First-principles data

* tetragonal Cu2InRh3 (P4/mmm), lattice parameters set to Rh3Zn2In values: LDA calculated Eg 0.00 eV
* trigonal AgBiIn2Sn (P3m1): LDA volume 26.3 Å3/atom
* monoclinic GeHf2S4Se2 (Cm), uniaxial strain ε = -1.5% along [010]: r²SCAN+rVV10 volume 23.1 Å3/atom
* rhombohedral NaRhSSe (R3m): PBEsol θD from the mean sound velocity 265.9 K
* rhombohedral I6In2Pb (R3): PBEsol (remark: doubtful) low-frequency dielectric constant 14.5
* orthorhombic Cu3Sn (Immm): optB86b-vdW density of electronic states g(E) within roughly 0.4 eV on either side of the Fermi level 0.258 states/eV per atom
* hexagonal Ag3Cd (P-6m2): r2SCAN basal-plane ρe-ph at room temperature 4.101 μΩ cm, c-axis ρe-ph at room temperature 3.347 μΩ cm, λep 0.242, mean free path le of conduction electrons at room temperature 27.04 nm
* orthorhombic Ba2IrO3 (Immm): HSE06 volume 17.3 Å3/atom
* orthorhombic antimony(III) fluoride (Ama2), at p = 1.5 GPa: DD-RSH-CAM (remark: doubtful: the step to a band edge, which was taken from another method's bands, may not hold here) calculated Eg 7.38 eV; vs measured: SbF3 (Ama2) at ambient pressure: optical gap = 4.3 eV (UV-vis-NIR absorption edge)
* monoclinic BrI3O4Y4 (Cm): rVV10 average electron effective mass 1.21 m0
* monoclinic Li2PbSe4Th (P2/m): PBEsol average electron effective mass 0.75 m0
* cubic AgCu4Ti (F-43m), +1.5% shear, axes [001] and [110]: r2SCAN (remark: without LO-TO splitting) top zone-centre optical mode 357 cm⁻¹
* Sn3Pt2S8Se2 (P3m1), -1.5% uniaxial strain along [11-20]: rVV10 volume 22.3 Å3/atom
* Au2Br3Cl (Pm), at 8 GPa: LDA lowest ω_opt(Γ) (< 0 if imaginary) 60.90 cm⁻¹
* tetragonal Al3Ni2Ta (P4/mmm): PET-OMat-S (machine-learned potential) GH 75.20 GPa, Young's modulus (Voigt–Reuss–Hill average) 194.8 GPa, elastic stiffness coefficient c11 245.2 GPa, elastic stiffness coefficient c12 95.45 GPa, elastic stiffness coefficient c13 138.9 GPa, elastic stiffness coefficient c33 192.7 GPa
* monoclinic gallia, uniaxial strain ε = +2% along [010]: GW (G0W0@r²SCAN) calculated minimum direct band gap 4.454 eV; vs measured: unstrained Ga2O3 (β, C2/m): smallest direct gap = 4.9 eV (ARPES)